* AsGa$_{4}$P$_{2}$Sb [#38], uniaxial strain ε = +3% along [100]: r2SCAN lattice parameter a 4.132 angstrom, unit-cell edge length b 8.023 angstrom, c 11.23 angstrom, ρ 4.795 g cm⁻³, mean nearest-neighbour distance 2.432 angstrom, shortest center-to-vertex distance in the Sb coordination polyhedron 2.573 angstrom
* As$_{2}$CrFe [#164], +0.5% (0001) biaxial strain: WC average DOS within approximately ±0.2 eV of the Fermi level 0.662 states/eV per atom, Fermi-surface average of v$_{F}$ 3.359 10⁵ m/s, electron spin polarization in an energy window around E$_{F}$ 42.19 %, highest spin moment of any atom 2.477 μ_B
* Ba$_{5}$P$_{4}$ [#62], under uniaxial strain of +1.6% in the [001] direction, other dimensions fixed: PBEsol harmonic mean of the directional hole effective masses 0.679 m_0, elastic strain energy 1.675 meV per atom, applied uniaxial stress (σ > 0 for tension) 1.057 GPa
* SiSn [#51]: PBEsol softest optical mode frequency at q = 0 (negative if unstable) -50.51 cm⁻¹
* LiHgP [F-43m]: PET-MAD-S 1.6+D3(BJ) (machine-learned potential) aggregate compressional wave velocity V$_{P}$ 3.829 km s⁻¹, polycrystalline transverse sound velocity 2.172 km s⁻¹, Debye temperature from elastic constants 271.6 K
* NZr [#194]: SCAN average DOS within approximately ±0.2 eV of the Fermi level 0.261 states/eV per atom
* AsGa$_{2}$InSb$_{2}$ [#119], uniaxial strain ε = -0.5% along [100]: r2SCAN (remark: doubtful: the gap is so narrow that the bands may be crossed or inverted) calculated minimum direct band gap 0.046 eV
* BaHfO$_{6}$PbSr [#25]: PBE ρ 7.721 g cm⁻³, mean nearest-neighbour distance 2.240 angstrom, lattice parameter a 5.965 angstrom, unit-cell edge length b 5.996 angstrom, c 4.249 angstrom, mean bond length between the Pb site and its 5 nearest neighbours 2.151 angstrom
* Al$_{8}$Cu$_{3}$Rh [#5], (001) biaxial strain, ε$_{∥}$ = +2.4%, ε$_{⊥}$ = 0: LDA calculated energy gap 0.00 eV
* Y$_{3}$CH$_{5}$ [#189]: r2SCAN E$_{f}$ -0.34 eV/atom
* VSnSe4 [P3m1], -3% biaxial strain in the (0001) plane: PBE+D3(BJ) average DOS within approximately ±0.2 eV of the Fermi level 0.351 states/eV per atom, electron spin polarization in an energy window around E$_{F}$ 60.58 %, highest spin moment of any atom 1.202 μ_B, elastic strain energy 15.55 meV per atom, average in-plane stress (σ$_{xx}$ + σ$_{yy}$)/2 (tensile > 0) -3.842 GPa
* Ba$_{2}$NbO$_{6}$V [#123]: LDA average DOS within approximately ±0.2 eV of the Fermi level 0.339 states/eV per atom
* Hf$_{2}$O$_{8}$SiSn [#59]: mBJ calculated energy gap 4.40 eV
* rhombohedral LaGaO3 [R-3c], +0.75% uniaxial strain along [0001]: r2SCAN+D4 (remark: doubtful) harmonic mean of the directional hole effective masses 1.308 m_0
* Si$_{3}$Sn [#10]: revTPSS (remark: doubtful: the gap is so narrow that the bands may be crossed or inverted) calculated minimum direct band gap 0.225 eV
* LiGaSe2 [R3m], +1.2% shear strain between [1-100] and [0001]: PBE mean nearest-neighbour distance 2.411 angstrom, shortest center-to-vertex distance in the Ga coordination polyhedron 2.317 angstrom, distance from Ga to its farthest first-shell neighbor 2.583 angstrom
* AlCuMn$_{6}$ [#123]: MACE-MPA-0 (machine-learned potential) volume per atom 12.5 A^3/atom
* gamma'-MoC [P63/mmc]: PBE E$_{f}$ -0.09 eV/atom [measured: MoC (phase not stated): formation enthalpy = -2 kcal/mol, or -0.0434 eV/atom (298 K)]
* Ag$_{2}$CdGeSe$_{4}$ [#121]: PBE softest optical mode frequency at q = 0 (negative if unstable) 29.45 cm⁻¹
* trigonal MgCuO2 [P3m1, #156]: SevenNet-0 (machine-learned potential) single-crystal elastic constant C44 20.50 GPa
* Y2Al5BN8 [P3m1], at 3 GPa: PBE electron effective mass 0.35 m_0
* Sb2STe2, sheet, +0.75% biaxial strain in its plane: LDA elastic strain energy 0.848 meV per atom, average in-plane stress (tensile positive) 0.651 N/m
* Al$_{3}$La$_{2}$O$_{9}$Y [#65], (001) biaxial strain, ε$_{∥}$ = +2.4%, ε$_{⊥}$ = 0: PBEsol electron effective mass 0.51 m_0
* Ga$_{4}$S$_{2}$SeTe [#40]: r2SCAN volume per atom 24.0 A^3/atom
* AgAuBi$_{2}$Cd$_{2}$ [#160], +0.5% (0001) biaxial strain: PBE average DOS within approximately ±0.2 eV of the Fermi level 0.365 states/eV per atom, elastic strain energy 0.186 meV per atom, average in-plane stress (σ$_{xx}$ + σ$_{yy}$)/2 (tensile > 0) 0.298 GPa
* BiI$_{4}$Li [#74], -0.5% (001) biaxial strain: PBE+D3(BJ) calculated minimum direct band gap 1.831 eV
* HfZr2SiO8 [P2/m]: PBEsol electron effective mass 0.66 m_0
* AsIn$_{3}$PSb [#44]: BLYP volume per atom 32.7 A^3/atom
* AsB$_{2}$N [#160]: PBE average DOS within approximately ±0.2 eV of the Fermi level 0.049 states/eV per atom
* LuO$_{4}$Ta [#13], uniaxial strain ε = +0.75% along [100]: MACE-MPA-0 (machine-learned potential) (remark: doubtful: this method may have relaxed the cell to another structure than the given one) volume per atom 12.6 A^3/atom [measured: unstrained LuO4Ta (P2/c): volume = 11.92 Å³/atom (diffraction)]
* CuO$_{4}$Zn$_{3}$ [#12]: LDA average DOS within approximately ±0.2 eV of the Fermi level 0.172 states/eV per atom, electron spin polarization in an energy window around E$_{F}$ 0.38 %, highest spin moment of any atom 0.492 μ_B
* AsIn$_{3}$P$_{2}$ [#156]: PBE softest optical mode frequency at q = 0 (negative if unstable) 41.82 cm⁻¹